DFT results

ZnNi3TiSiO8 (R3m, no. 160) was studied in GGA-PBEsol, where its bulk modulus equals 203 GPa.

InGaSb2 (P3m1, no. 156) was studied in SevenNet-0 (machine-learned potential), where its bulk modulus equals 36 GPa.

Within MACE-MPA-0+D3(BJ) (machine-learned potential), Sb2STe2 (R3m, no. 160) is found to have a bulk modulus of 47 GPa.

HfZrCl8 (P2) was studied in PET-OMat-S+D3(BJ) (machine-learned potential), where its bulk modulus equals 11 GPa.

Within SevenNet-0 (machine-learned potential), Hf3ZrMo2N6 (R3, no. 146) is found to have a bulk modulus of 247 GPa.

Bi4Se5S (Pm, no. 6) was studied in PBE+D3(BJ), where its bulk modulus equals 38 GPa.

Mn2STe (R3m, no. 160) was studied in PET-OMat-S (machine-learned potential), where its bulk modulus equals 26 GPa.

CdZnAsI (R3m) was studied in GGA-PBEsol, where its bulk modulus equals 29 GPa.

Within DFT-LDA, YSc2AlO6 (R3) is found to have a bulk modulus of 196 GPa.

ScInO3 (R3c, no. 161) was studied in GGA-PBEsol, where its bulk modulus equals 175 GPa.

TaSi5C6 (P3m1) was studied in GFN1-xTB (tight binding), where its bulk modulus equals 188 GPa.

Ti2SnGeO8 (Immm, no. 71) was studied in GGA-PBEsol, where its bulk modulus equals 214 GPa.

NbVP2 (Imm2, no. 44) was studied in PET-MAD-S 1.6 (machine-learned potential), where its bulk modulus equals 173 GPa.

Ge2CSi7 (Cm, no. 8) was studied in PET-OMAD-S (machine-learned potential), where its bulk modulus equals 96 GPa.

ferroelectric LiTaO3 (R3c, no. 161) was studied in r²SCAN, where its bulk modulus equals 134 GPa. Measurements on it find a bulk modulus of 126.36 GPa (trigonal, 298 K, Hill average of measured adiabatic single-crystal elastic constants).

MgZnO2 (P4/mmm) was studied in GGA-PBE, where its bulk modulus equals 159 GPa.

Within SevenNet-0 (machine-learned potential), W2MoSi6 (C222, no. 21) is found to have a bulk modulus of 207 GPa.

Within PET-OMat-S (machine-learned potential), CdNiSe2 (R3m, no. 160) is found to have a bulk modulus of 56 GPa.

Within PET-OMat-S (machine-learned potential), ScInN2 (P3m1) is found to have a bulk modulus of 128 GPa.

Zr2Hf2CN3 (I4/mmm) was studied in PET-OMAD-S (machine-learned potential), where its bulk modulus equals 243 GPa.

Within PET-OMat-S (machine-learned potential), Fe5NiC2 (C2, no. 5) is found to have a bulk modulus of 201 GPa.

Hf4CN (Cmmm, no. 65) was studied in GGA-PBEsol, where its bulk modulus equals 201 GPa.

Within MACE-MPA-0 (machine-learned potential), CoCuAl2 (Cmme, no. 67) is found to have a bulk modulus of 153 GPa.

Within GGA-PBEsol, Mn2CoAu (P4/mmm, no. 123) (remark: not the ground state) is found to have a bulk modulus of 165 GPa.

HfTi4N5 (R-3m, no. 166) was studied in GFN1-xTB (tight binding), where its bulk modulus equals 224 GPa.

SnSi2Ge3N8 (Pm) was studied in PET-OMat-S (machine-learned potential), where its bulk modulus equals 157 GPa.

HfTiN (Pmn21, no. 31) was studied in PET-OMat-S (machine-learned potential), where its bulk modulus equals 188 GPa.

Within PET-OMAD-S (machine-learned potential), Sc4AlGaN6 (Cm, no. 8) is found to have a bulk modulus of 212 GPa.

LiCd3 (Pm-3m) was studied in MACE-MPA-0 (machine-learned potential), where its bulk modulus equals 36 GPa.

Within AM05, CuAgBr2 (P-4m2) is found to have a bulk modulus of 38 GPa.

rock-salt SnTe (Fm-3m) was studied in GGA-PBE, where its bulk modulus equals 41 GPa. In the lab, it shows a bulk modulus of 37.8 GPa (isotropic average of measured elastic constants).

Within SevenNet-0 (machine-learned potential), Fe2Co3Ni3 (P4mm, no. 99) is found to have a bulk modulus of 153 GPa.